{"formula": "CuZnF4", "sg": "Cmmm", "xc": "DFT (PBE)", "magnetic moment per atom [μ_B/atom]": 0.17}
{"formula": "cubic double perovskite Sr2CrReO6", "case": "(110) biaxial strain, ε = +1.2%", "xc": "DFT (PBEsol)", "remark": "doubtful", "mean atomic volume [Å3/atom]": 11.7}
{"formula": "NbWTe4", "sg": "P-6m2", "case": "+2% axial strain in the [1-100] direction", "xc": "rev-vdW-DF2", "strain averaged over the two transverse directions [%]": -0.497}
{"formula": "BiSbS3", "sg": "Pmc21", "xc": "SCAN", "remark": "doubtful", "electron effective mass m* [m_e]": 0.34}
{"formula": "MoN", "sg": "P63/mmc", "xc": "DFT (PBEsol)", "mean atomic volume [Å3/atom]": 9.8, "measured": "MoN (P63mc): volume 10.01 Å³/atom (diffraction)"}
{"formula": "AuAg3In", "sg": "R3m", "case": "(0001) biaxial strain, ε = +1.5%", "xc": "rSCAN", "DOS within ~0.2 eV of EF [states/eV per atom]": 0.310}
{"formula": "Ta9Co2S6", "sg": "P-62m", "case": "(0001) biaxial strain, ε = +1.5%", "xc": "DFT (PBE)", "DOS within ~0.4 eV of EF [states/eV per atom]": 0.496, "strain-induced change in total energy [meV atom⁻¹]": 4.526, "avg. in-plane stress (+ = tension) [GPa]": 2.802}
{"formula": "In2GaN3", "sg": "I-4m2", "xc": "DFT (PBE)", "mean atomic volume [Å3/atom]": 14.6}
{"formula": "Pb2HfRuO6", "sg": "I4/m", "case": "+2.4% (110) biaxial strain, out-of-plane dimension fixed", "xc": "DFT (PBEsol)", "average distance from each atom to its closest neighbor [Å]": 2.138, "minimum first-shell distance around Hf [Å]": 2.055, "longest Hf bond length in the first coordination shell [Å]": 2.107}
{"formula": "CuSbC2O6", "sg": "R-3", "xc": "DFT (PBEsol)", "mean atomic volume [Å3/atom]": 11.1}
{"formula": "Zr2Ti4NbN7", "sg": "R-3m", "xc": "DFT-LDA", "DOS within ~0.4 eV of EF [states/eV per atom]": 0.404}
{"formula": "TiFe", "sg": "Pm-3m", "xc": "PW91", "remark": "doubtful", "DOS within ~0.2 eV of EF [states/eV per atom]": 0.289, "mean Fermi velocity ⟨vF⟩ [10⁵ m/s]": 4.195}
{"formula": "W7Co", "sg": "C2/m", "xc": "EAM (force field)", "remark": "not the ground state", "bulk modulus [GPa]": 264}
{"formula": "B2 CoFe", "sg": "Pm-3m", "xc": "DFT-LDA", "magnetic moment per atom [μ_B/atom]": 2.16, "measured": "saturation moment per atom 2.4 μB (nearly complete atomic order)"}
{"formula": "B2 PtAl", "sg": "Pm-3m", "case": "(001) biaxial strain, ε = -1.5%", "xc": "DFT (PBE)", "frequency of the lowest Γ-point optical mode (negative values denote imaginary frequencies) [1/cm]": 206.6}
{"formula": "RbNiPO4", "sg": "Pna21", "xc": "PBE+U", "largest on-site spin moment [μB]": 1.810}